First-principles data

1. InScYN3 (P3m1), Zr-on-Sc substitution, sublattice concentration 1/4: PBE+D2 calculated largest spacing between adjacent energy levels near the Fermi level 1.002 eV, calculated energy of the lowest unoccupied state relative to the highest occupied state 0.000 eV
2. Si3C2Ge (P21): PBEsol calculated largest spacing between adjacent energy levels near the Fermi level 0.256 eV, calculated energy of the lowest unoccupied state relative to the highest occupied state 0.256 eV
3. Al3GaMg2O8 (C2/m), neutral vacancy on the O sublattice (next to 2 Al, 1 Ga and 1 Mg), 28-atom supercell: PBE0@PBE calculated largest spacing between adjacent energy levels near the Fermi level 4.242 eV, calculated energy of the lowest unoccupied state relative to the highest occupied state 4.242 eV
4. ScSbS3, Pb-on-Sc substitution in a sheet, 14.3% Pb-doped: PBEsol calculated largest spacing between adjacent energy levels near the Fermi level 1.133 eV, calculated energy of the lowest unoccupied state relative to the highest occupied state 0.067 eV
5. Ga3In2As5 (Cm), Ge-on-In substitution (site 1 of 2), 16.7% Ge-doped: LAK calculated largest spacing between adjacent energy levels near the Fermi level 0.674 eV, calculated energy of the lowest unoccupied state relative to the highest occupied state 0.000 eV; vs measured: Ga0.6In0.4As (alloy, F-43m): band gap 0.9 eV (polycrystal, direct, n-type, extrapolated to 0 K, optical absorption)
6. AlCo2O4 (Imma): HSEsol calculated largest spacing between adjacent energy levels near the Fermi level 3.019 eV, calculated energy of the lowest unoccupied state relative to the highest occupied state 3.019 eV, largest on-site spin moment 2.664 Bohr magnetons
7. cubic perovskite CdCsF3, Rb-on-Cs substitution, sublattice concentration 1/8: PBE0@PBE calculated largest spacing between adjacent energy levels near the Fermi level 5.955 eV, calculated energy of the lowest unoccupied state relative to the highest occupied state 5.955 eV
8. CdI2, Al-on-Cd substitution in a sheet, in-plane strain ε_xx = ε_yy = +2.25%, 25% Al: PBE calculated largest spacing between adjacent energy levels near the Fermi level 1.772 eV, calculated energy of the lowest unoccupied state relative to the highest occupied state 0.000 eV
9. beta-GaSe (P63/mmc), As substituting for Se, 1 in 16: PBE+D3(BJ) calculated largest spacing between adjacent energy levels near the Fermi level 0.443 eV, calculated energy of the lowest unoccupied state relative to the highest occupied state 0.000 eV; vs measured: undoped GaSe (P63/mmc): band gap 2.0 eV
10. Al2GaBN4 (Pm): r²SCAN0 calculated largest spacing between adjacent energy levels near the Fermi level 4.448 eV, calculated energy of the lowest unoccupied state relative to the highest occupied state 4.448 eV
11. cubic Si3N4: RPBE calculated largest spacing between adjacent energy levels near the Fermi level 3.358 eV, calculated energy of the lowest unoccupied state relative to the highest occupied state 3.358 eV; vs measured: band gap 4.8 eV (cubic spinel, powder, soft X-ray absorption and emission spectroscopy)
12. SiGe (P3m1), B-on-Si substitution (site 3 of 6), sublattice concentration 1/18: PBE calculated largest spacing between adjacent energy levels near the Fermi level 0.483 eV, calculated energy of the lowest unoccupied state relative to the highest occupied state 0.000 eV; vs measured: Si0.5Ge0.5 (alloy, amorphous): optical gap 1.45 eV (film, hydrogenated a-Si,Ge:H, about 50 at.% Ge, glow discharge, Tauc plot)
13. marcasite-type RuP2 (Pnnm): r2SCAN calculated largest spacing between adjacent energy levels near the Fermi level 0.622 eV, calculated energy of the lowest unoccupied state relative to the highest occupied state 0.622 eV; vs measured: band gap 1.0 eV (powder, 300 K, handbook value)
14. cubic TiSrO3, La-on-Sr substitution, 25% La-doped: r²SCANh (remark: doubtful: the k-mesh, or the interpolation on it, may be too coarse) calculated largest spacing between adjacent energy levels near the Fermi level 3.102 eV, total magnetization of the cell 0.000 Bohr magnetons, largest on-site spin moment 0.000 Bohr magnetons; vs measured: undoped TiSrO3 (Pm-3m): band gap 3.2 eV (bulk)
15. K2ClBr (R-3m), neutral interstitial Cu atom, 28-atom supercell: PBEsol calculated largest spacing between adjacent energy levels near the Fermi level 2.553 eV, calculated energy of the lowest unoccupied state relative to the highest occupied state 0.000 eV
16. SnSiGeO6 (P1): PBE+D3(BJ) calculated largest spacing between adjacent energy levels near the Fermi level 2.986 eV, calculated energy of the lowest unoccupied state relative to the highest occupied state 2.986 eV
17. Cs2ClBr (P4/mmm), neutral vacancy on the Br sublattice, 32-atom supercell: r2SCAN calculated largest spacing between adjacent energy levels near the Fermi level 4.108 eV, calculated energy of the lowest unoccupied state relative to the highest occupied state 0.699 eV
18. SnSiO4 (Cmmm): HSE06 calculated largest spacing between adjacent energy levels near the Fermi level 3.639 eV, calculated energy of the lowest unoccupied state relative to the highest occupied state 3.639 eV
19. chalcopyrite ZnGeP2 (I-42d), neutral Zn vacancy, 32-atom cell: BLYP+U calculated largest spacing between adjacent energy levels near the Fermi level 1.314 eV, calculated energy of the lowest unoccupied state relative to the highest occupied state 0.000 eV; vs measured: undoped ZnGeP2 (I-42d): band gap 2.0 eV (single crystal, absorption edge and electroreflectance)
20. ZrHf3O8 (I-42m), neutral vacancy on the Hf sublattice (site 2 of 2), 24-atom supercell: PBE calculated largest spacing between adjacent energy levels near the Fermi level 3.275 eV, calculated energy of the lowest unoccupied state relative to the highest occupied state 0.000 eV
21. TiZrHf2O8 (C222), N-on-O substitution (next to 1 Hf, 1 Ti and 1 Zr), sublattice concentration 1/32: HSE06 (remark: doubtful) calculated largest spacing between adjacent energy levels near the Fermi level 2.375 eV
22. trigonal Cs3Sb2Br9 (P-3m1): HSEsol calculated largest spacing between adjacent energy levels near the Fermi level 2.544 eV, calculated energy of the lowest unoccupied state relative to the highest occupied state 2.544 eV; vs measured: optical gap 2.3 eV (powder)
23. chalcopyrite SnBeAs2: HSEsol calculated largest spacing between adjacent energy levels near the Fermi level 1.310 eV, calculated energy of the lowest unoccupied state relative to the highest occupied state 1.310 eV
24. Al6As5Sb (P3m1): PBEsol calculated largest spacing between adjacent energy levels near the Fermi level 0.575 eV, calculated energy of the lowest unoccupied state relative to the highest occupied state 0.575 eV
25. BiSb3S3Te3, sheet: PBEsol calculated largest spacing between adjacent energy levels near the Fermi level 0.657 eV, calculated energy of the lowest unoccupied state relative to the highest occupied state 0.657 eV
26. trigonal Se (P3121): HSE06@PBE calculated largest spacing between adjacent energy levels near the Fermi level 1.741 eV, calculated energy of the lowest unoccupied state relative to the highest occupied state 1.741 eV; vs measured: band gap 1.8 eV (298 K)
27. Ge5HfN8 (I-4): r2SCAN calculated largest spacing between adjacent energy levels near the Fermi level 1.886 eV, calculated energy of the lowest unoccupied state relative to the highest occupied state 1.886 eV
28. GeC7 (P-43m), Ca-on-Ge substitution, sublattice concentration 1/8: LDA calculated largest spacing between adjacent energy levels near the Fermi level 1.173 eV, calculated energy of the lowest unoccupied state relative to the highest occupied state 0.000 eV
29. Na4HgP2 (R-3m): LDA calculated largest spacing between adjacent energy levels near the Fermi level 0.804 eV, calculated energy of the lowest unoccupied state relative to the highest occupied state 0.804 eV
30. SiC (I-4m2), P-on-C substitution, doped at 1 in 16, biaxially strained by +1% in the (001) plane: PBEsol0 calculated largest spacing between adjacent energy levels near the Fermi level 1.514 eV, calculated energy of the lowest unoccupied state relative to the highest occupied state 0.000 eV; vs measured: undoped SiC (6H): band gap 3.03 eV (indirect; same value listed for 0 K and room temperature)
31. TaPb2ScO6 (Amm2), Cu-on-Pb substitution, sublattice concentration 1/8: r²SCANh (remark: doubtful) calculated largest spacing between adjacent energy levels near the Fermi level 2.363 eV
32. CdMgTe2 (P-4m2): HSE06@PBE calculated largest spacing between adjacent energy levels near the Fermi level 2.167 eV, calculated energy of the lowest unoccupied state relative to the highest occupied state 2.167 eV